Simulation summary

| Formula | Space group | System | Functional | Cell volume per atom [Å³/atom] | experimental value |
|---|---|---|---|---|---|
| NbRuP | Pnma | - | DFT (r2SCAN) | 14.1 | - |
| CuCdGaS₃ | I-42d, #122 | - | DFT (r2SCAN) | 20.7 | - |
| Ba₃Ga₃SbSi₂O₁₄ | P321, #150 | - | hybrid DFT (HSE06) | 14.2 | - |
| Ag₈Zn₃CoSc₄F₂₈ | P-1, #2 | - | DFT (r2SCAN) | 13.8 | - |
| Co₃GaC | Pm-3m, #221 | - | DFT (r2SCAN) | 10.4 | - |
| NaAgTe | F-43m, #216 | without spin polarization | r2SCAN+rVV10 | 26.6 | - |
| Ca₅Nb₄O₁₅ | P-3c1, #165 | - | DFT (r2SCAN) | 12.6 | - |
| Pb7BeGa16Te16Se16 | P1 | - | HSEsol | 28.7 | - |
| chalcopyrite CdSnP2 | I-42d | - | r2SCAN+rVV10 | 25.2 | - |
| LaCu₅Sn | Pnma, #62 | - | DFT (r2SCAN) | 16.1 | - |
| Y5Sb3 | P63/mcm | - | DFT (r2SCAN) | 27.7 | - |
| Li₃Pt | Fm-3m, #225 | - | DFT (r2SCAN) | 13.7 | - |
| V₃Ga₂N | P4₁32, #213 | - | r2SCAN+rVV10 | 11.7 | - |
| PrPdSb | P6₃/mmc, #194 | - | DFT (r2SCAN) | 24.9 | - |
| TiCu₆Zn | C2/m, #12 | - | r2SCAN+rVV10 | 12.1 | - |
| PtSnSi | F-43m | - | DFT (r2SCAN) | 19.5 | - |
| La₃YO₆ | Ia-3, #206 | - | DFT (r2SCAN) | 17.5 | - |
| Ba₂GeTe₂Se₂ | P2₁/m, #11 | - | r2SCAN+rVV10 | 33.9 | volume = 33.13 Å³/atom (diffraction) |
| TmP₅ | P2₁/m, #11 | - | r2SCAN+rVV10 | 19.6 | - |
| Ta5C4 | C2/m | - | DFT (r2SCAN) | 12.1 | - |
| Lu₇Bi₈HfO₃₂ | I4, #79 | - | DFT (r2SCAN) | 12.5 | - |
| Pb₃As₂ | R-3m, #166 | - | r2SCAN+rVV10 | 28.6 | - |
| Cu₂InAlS₄ | I-4, #82 | - | DFT (r2SCAN) | 19.7 | - |
| Sc₂ZrN₃ | C2/m, #12 | - | DFT (r2SCAN) | 11.6 | - |